Simulation summary

TiCuAl2 (space group P-6m2) by DFT (PBEsol) => volume 14.7 Å³ per atom
B11 TiCu, under biaxial strain of +1% in the (001) plane by PET-OMat-S (machine-learned potential) => volume 14.5 Å³ per atom; vs lab value: unstrained TiCu (P4/nmm): volume 14.22 Å³/atom (diffraction)
Cu2Al3 (space group P-3m1), +1% biaxial strain in the (0001) plane by EAM (force field) => volume 13.9 Å³ per atom
TaVCN (space group P6̄m2, No. 187) by DFT (PBEsol) => volume 11.5 Å³ per atom
Ba (space group Im-3m) by DFT (PBEsol) => volume 58.0 Å³ per atom; vs lab value: volume 62.50 Å³/atom (5 K, diffraction)
zinc-blende ZnS, under uniaxial strain of +1% in the [111] direction by DFT (PBEsol) => volume 19.3 Å³ per atom; vs lab value: unstrained ZnS (F-43m): volume 19.09 Å³/atom (diffraction)
CsIn (space group Fd3̄m, No. 227) by PET-OMat-S (machine-learned potential) => volume 42.2 Å³ per atom
CdHgSSe (space group P3m1, No. 156) by PET-OMAD-S (machine-learned potential) => volume 26.7 Å³ per atom
zinc-blende SiGe (space group F4̄3m, No. 216), at a pressure of 1.5 GPa by PET-OMat-S (machine-learned potential) => volume 21.5 Å³ per atom
WTiC (space group I-4m2) by DFT (PBEsol) => volume 12.6 Å³ per atom
Nb₂B (space group P3̄m1, No. 164) by r2SCAN meta-GGA => volume 14.7 Å³ per atom
wurtzite CdSe, under biaxial strain of -3% in the (0001) plane by PET-OMat-S (machine-learned potential) => volume 28.8 Å³ per atom; vs lab value: unstrained CdSe (P63mc): volume 28.05 Å³/atom (diffraction)
AlB2-type ScB2 (space group P6/mmm), -1.6% biaxial strain in the (10-10) plane by CHGNet 0.3.0 (machine-learned potential) => volume 9.9 Å³ per atom; vs lab value: unstrained ScB2 (P6/mmm): volume 10.08 Å³/atom (diffraction)
LaSc₃As₄ (space group Pm3̄m, No. 221) by DFT (PBEsol) => volume 22.3 Å³ per atom
Al2GaN3 (space group Immm) by DFT (PBEsol) => volume 8.7 Å³ per atom
hcp Y (space group P63/mmc) by DFT (PBE) => volume 33.1 Å³ per atom; vs lab value: volume 33.79 Å³/atom (diffraction)
W2Mo (space group P-3m1) by DFT (PBE) => volume 16.0 Å³ per atom
TiSi (space group Fm3̄m, No. 225) by r2SCAN meta-GGA => volume 16.5 Å³ per atom
niccolite (NiAs), under biaxial strain of -2% in the (0001) plane by DFT (PBEsol) => volume 13.6 Å³ per atom; vs lab value: unstrained NiAs (P63/mmc): volume 14.07 Å³/atom (diffraction)
In₃NP₂ (space group Imm2, No. 44) by DFT (PBEsol) => volume 21.6 Å³ per atom
PbAg₂S₂ (space group P3̄m1, No. 164) by vdW-DF-C09 => volume 21.5 Å³ per atom
NbIr (space group Pmma, No. 51) by r2SCAN meta-GGA => volume 15.9 Å³ per atom; vs lab value: NbIr (P4/mmm): volume 15.66 Å³/atom (diffraction)
full-Heusler LuPd₂Sn by LAK => volume 19.6 Å³ per atom; vs lab value: volume 18.34 Å³/atom (diffraction)
Mg2FeF6 (space group Fm-3m) by DFT (PBEsol) => volume 11.5 Å³ per atom
γ-CuTi-type ZrAg, at a pressure of 3 GPa by RPBE => volume 20.3 Å³ per atom; vs lab value: ZrAg (P4/nmm) at ambient pressure: volume 19.85 Å³/atom (diffraction)
AlBN₂ (space group Cm, No. 8), under biaxial strain of -0.5% in the (001) plane by rev-vdW-DF2 => volume 9.0 Å³ per atom
B₂NP (space group Cm, No. 8) by r2SCAN+D3(BJ) => volume 9.6 Å³ per atom
B3 AlP, under biaxial strain of -0.8% in the (110) plane by r2SCAN+D3(BJ) => volume 20.1 Å³ per atom
SrMg₂Sb₂ (space group C2/m, No. 12) by PET-OMAD-S (machine-learned potential) => volume 29.5 Å³ per atom; vs lab value: SrMg2Sb2 (P-3m1): volume 29.96 Å³/atom (diffraction)
Mg₃BiAs (space group C2/m, No. 12) by DFT (PBEsol) => volume 24.4 Å³ per atom
hcp Sc (space group P63/mmc) by PET-OMAD-S (machine-learned potential) => volume 23.6 Å³ per atom; vs lab value: volume 25.00 Å³/atom (diffraction)
Ti2PtAl (space group I4/mmm) by DFT (PBEsol) => volume 15.2 Å³ per atom